First-principles data

PET-MAD-S 1.6 (machine-learned potential) run on SnGe5Se5Te in #156 (remark: without LO-TO splitting) finished: top optical phonon = 212 cm⁻¹
SevenNet-0 (machine-learned potential) run on MgTiO3 in P4mm (remark: without LO-TO splitting) finished: top optical phonon = 828 cm⁻¹ [measured: MgTiO3 (R-3): highest zone-centre phonon 714 cm⁻¹ (powder, 293 K, Raman spectroscopy)]
DFT-PBEsol run on Sr2CaMgCu4As4 in C2/m (remark: without LO-TO splitting) finished: top optical phonon = 240 cm⁻¹
r²SCAN+D3(BJ) run on Kr in P63/mmc, +1% uniaxial strain along [1-100] (remark: without LO-TO splitting) finished: top optical phonon = 50 cm⁻¹
DFT-r2SCAN run on WMoS3Se, atomically thin sheet, +2% uniaxial strain in its plane, at right angles to a shortest lattice vector (remark: without LO-TO splitting) finished: top optical phonon = 439 cm⁻¹
MACE-MPA-0 (machine-learned potential) run on HfPdPtAl in #216 (remark: without LO-TO splitting) finished: top optical phonon = 228 cm⁻¹
MACE-MPA-0+D3(BJ) (machine-learned potential) run on Mg2SnSiN4 in #121 (remark: without LO-TO splitting) finished: top optical phonon = 707 cm⁻¹
DFT-PBEsol run on CsHg2GaTe4 in #23 (remark: without LO-TO splitting) finished: top optical phonon = 207 cm⁻¹
PET-OMat-S (machine-learned potential) run on TiCr3C2N2 in #12 (remark: without LO-TO splitting) finished: top optical phonon = 695 cm⁻¹
PET-OMat-S+D3(BJ) (machine-learned potential) run on NaTlBr2Cl2 in #8 (remark: without LO-TO splitting) finished: top optical phonon = 243 cm⁻¹
SevenNet-l3i5 (machine-learned potential) run on CdAuGa in #62 (remark: without LO-TO splitting) finished: top optical phonon = 140 cm⁻¹
MACE-MPA-0 (machine-learned potential) run on Np2Pt2Sn in #127 (remark: without LO-TO splitting) finished: top optical phonon = 126 cm⁻¹
MACE-MPA-0 (machine-learned potential) run on MoCu3Co2 in #187 (remark: without LO-TO splitting) finished: top optical phonon = 236 cm⁻¹
DFT-PBEsol run on VTaS4 in #13 (remark: without LO-TO splitting) finished: top optical phonon = 434 cm⁻¹
DFT-HSE06 run on LiIrSn2O6 in #146 (remark: without LO-TO splitting) finished: top optical phonon = 692 cm⁻¹
MACE-MPA-0 (machine-learned potential) run on La2Ga2ZnCd in #164 (remark: without LO-TO splitting) finished: top optical phonon = 181 cm⁻¹